| Crystal | Symmetry | System | Functional | Remark | Result | observed |
|---|---|---|---|---|---|---|
| Mg2Mn2S3Se | #8 | +3% uniaxial strain along [001] | HSE06 | - | largest local spin magnetic moment μ_spin 4.479 μ_B; elastic strain energy 4.380 meV/atom; axial stress under uniaxial loading (tensile positive) 2.014 GPa | - |
| Y3TiAl2O9 | #164 | - | HSE06 | - | largest local spin magnetic moment μ_spin 0.753 μ_B | - |
| Sr2VInAl2S8 | #111 | - | r²SCAN+rVV10 | - | largest local spin magnetic moment μ_spin 1.796 μ_B | - |
| SmSI | #166 | - | HLE17 | - | largest local spin magnetic moment μ_spin 5.423 μ_B | - |
| MnZnS2 | #156 | spins alternating (10-10) planes | r²SCAN | - | largest local spin magnetic moment μ_spin 4.298 μ_B; E − EFM (FM-initialized reference) -127.9 meV per Mn atom | - |
| ZnCoS2 | P-4m2 | on the lattice of ZnCoSe2 | LDA | - | largest local spin magnetic moment μ_spin 1.275 μ_B | - |
| Fe3PtSb12 | R-3 | - | PBE | - | largest local spin magnetic moment μ_spin 0.700 μ_B | - |
| KFeSe2 | #15 | -1.5% biaxial strain in the (001) plane | TASK | - | largest local spin magnetic moment μ_spin 3.564 μ_B | unstrained KFeSe2 (C2/c): ordered moment 3 μB (for Fe, moment perpendicular to chain) |
| Gd3NbO7 | #20 | at 5 GPa | r²SCAN | - | largest local spin magnetic moment μ_spin 6.747 μ_B | - |
| NiMnSb2O8 | #65 | - | PBEsol | - | largest local spin magnetic moment μ_spin 2.743 μ_B | - |
| Ba3IrO6 | #12 | +2.4% biaxial strain in the (010) plane | HSE06 | doubtful: two programs disagree under PBEsol | largest local spin magnetic moment μ_spin 1.722 μ_B; elastic strain energy 7.752 meV/atom | - |
| Ti3FeO6 | #36 | - | HSE06 | doubtful | largest local spin magnetic moment μ_spin 3.533 μ_B | - |
| NaTbO2 | #141 | - | r²SCAN | - | largest local spin magnetic moment μ_spin 5.813 μ_B | - |
| Mn2Ga2S5 | P63/mmc | - | r²SCAN+rVV10 | not the ground state | largest local spin magnetic moment μ_spin 4.426 μ_B | - |
| TlNiInF6 | #149 | on the lattice of TlNiGaF6 | TPSS | - | largest local spin magnetic moment μ_spin 1.684 μ_B | - |
| Sr2CuCrO3S | #59 | spins up-up-down-down | r²SCAN | - | largest local spin magnetic moment μ_spin 2.618 μ_B; ΔE relative to the FM-initialised state -4.874 meV per Cr atom | - |
| Mg2CoPN4 | #121 | - | PBEsol | - | largest local spin magnetic moment μ_spin 2.321 μ_B | - |
| ErOF | #166 | - | DD-r²SCANH | - | largest local spin magnetic moment μ_spin 2.979 μ_B | - |
| La2NiSnO6 | #123 | at 1.5 GPa | r²SCAN | - | largest local spin magnetic moment μ_spin 1.673 μ_B | - |
| Mn2GeSe4 | #121 | -2.4% uniaxial strain along [001], other dimensions held | LDA | - | largest local spin magnetic moment μ_spin 3.650 μ_B; MAE per atom (> 0 for easy axis) -0.128 meV/atom; magnetocrystalline anisotropy energy per unit volume (positive values favor an easy axis) -0.878 MJ/m³; orbital moment m_orb of the most strongly magnetic element 0.024 μ_B | - |
| LiSc2OsO6 | P21/c | - | r²SCAN | - | largest local spin magnetic moment μ_spin 2.118 μ_B | - |
| OsS2I12 | C2/m | - | vdW-DF-C09 | - | largest local spin magnetic moment μ_spin 1.035 μ_B | - |
| Ca2OsBiO6 | #148 | -3% biaxial strain in the (0001) plane, other dimensions held | HSE06 | - | largest local spin magnetic moment μ_spin 2.228 μ_B; median energy of optical transitions 7.034 eV; elastic strain energy 32.97 meV/atom; direction-averaged in-plane stress σip (positive for tension) -13.31 GPa | - |
| In2VF6 | #12 | spins ferromagnetic | PBEsol | - | largest local spin magnetic moment μ_spin 1.037 μ_B | - |
| FeIr2Zn | #166 | spins tetrahedral | LDA | - | largest local spin magnetic moment μ_spin 2.099 μ_B | - |
| ilmenite-type MnGeO3 | - | -1.5% biaxial strain in the (0001) plane, other dimensions held | r²SCAN | - | largest local spin magnetic moment μ_spin 4.490 μ_B; elastic strain energy 7.913 meV/atom; direction-averaged in-plane stress σip (positive for tension) -7.936 GPa | unstrained MnGeO3 (R-3): ordered moment 4.6 μB (for Mn, 4.2 K, time-of-flight neutron powder diffraction) |
| Fe2Co2Ni | R3m | - | PBEsol | - | largest local spin magnetic moment μ_spin 2.405 μ_B | - |
| Na2RuBr6 | #148 | - | HSE06 | - | largest local spin magnetic moment μ_spin 1.679 μ_B | - |
| FeOCl | #13 | on the lattice of FeOBr | rVV10 | - | largest local spin magnetic moment μ_spin 3.502 μ_B | - |
| CoSnF6 | #87 | spins alternating (101) planes | HSE06 | - | largest local spin magnetic moment μ_spin 2.735 μ_B | - |
| La2FeScSe6 | #225 | on the lattice of La2FeAlSe6 | r²SCAN | doubtful | largest local spin magnetic moment μ_spin 0.968 μ_B | - |
| EuAuTeF | #129 | - | PBEsol+U | - | largest local spin magnetic moment μ_spin 6.744 μ_B | - |